DFT results

- TbNi2Sn2 (space group P2_1/m): PBE incompressibility 98 GPa
- KSiBO4 (space group P6_3): PBE calculated minimum direct band gap 5.50 eV
- Pb3InTe4 (space group Fm-3m): r2SCAN+rVV10 volume 33.4 Å^3/atom
- NaDySe2 (space group R-3m): HSE06 (remark: 4f levels left out) calculated energy band gap 2.59 eV
- Cu2Be7Te8 (space group Imm2): HSE06 calculated energy band gap 1.46 eV
- Na4BeO3 (space group Imm2): HSE06 calculated minimum direct band gap 3.45 eV, crystallographic density D_x 2.51 g cm⁻³, energy above the convex hull of competing phases 226 meV atom⁻¹
- MoS2 (space group Cm): PBE ΔH_f -0.76 eV per atom [experiment: MoS2 (2H, P63/mmc): formation enthalpy -276.14 kJ/mol (298 K)]
- ScRhO3 (space group R3c): vdW-DF-cx crystallographic density D_x 5.91 g cm⁻³, energy above the convex hull of competing phases 34 meV atom⁻¹
- MgTlBi (space group Pnma): HSE06 calculated minimum direct band gap 0.59 eV
- MgZn2P2 (space group I4_1/acd): HSEsol calculated energy band gap 1.79 eV
- NaTlS2 (space group I-42d): r2SCAN ΔH_f -0.69 eV per atom
- yttrium nickel manganite (space group P2_1/c): r2SCAN+U+rVV10 ΔH_f -2.88 eV per atom
- HfPdGe (space group P2_1/m): r2SCAN calculated energy band gap 0.00 eV
- CsTiO2 (space group P1): HSE06 maximum local magnetic moment 0.76 μB, magnetization 0.00 T
- Ce2AlCrO6 (space group Fm-3m): r2SCAN crystallographic density D_x 6.82 g cm⁻³, energy above the convex hull of competing phases 39 meV atom⁻¹, energy of cohesion 6.52 eV per atom
- europous fluoride (space group P-62m): r2SCAN volume 14.6 Å^3/atom [experiment: EuF2 (Fm-3m): volume 16.23 Å³/atom (diffraction)]
- ScCrF5 (space group C2/c): r2SCAN+rVV10 ΔH_f -3.58 eV per atom
- PaUHf (space group P6_3/mmc): r2SCAN ΔH_f 0.03 eV per atom
- cobalt monoselenide (space group R3m): r2SCAN ΔH_f -0.18 eV per atom [experiment: CoSe (P63/mmc): formation enthalpy -14.6 kcal/mol (298 K)]
- K3TaS4 (space group Pnma): DD-r2SCANH with spin-orbit coupling DD-r²SCANH direct–fundamental gap difference E_g,dir − E_g 0.00 eV
- LiFe4AlO8 (space group C2/m): r2SCAN+U volume 10.0 Å^3/atom
- Ca3Fe9O16 (space group Cm): r2SCAN+U volume 11.9 Å^3/atom
- CeEuPt2 (space group Fm-3m): PBE volume 23.0 Å^3/atom
- ilmenite-type silver bismuthate: r2SCAN+rVV10 shear modulus μ 15 GPa, Young's modulus of elasticity 42 GPa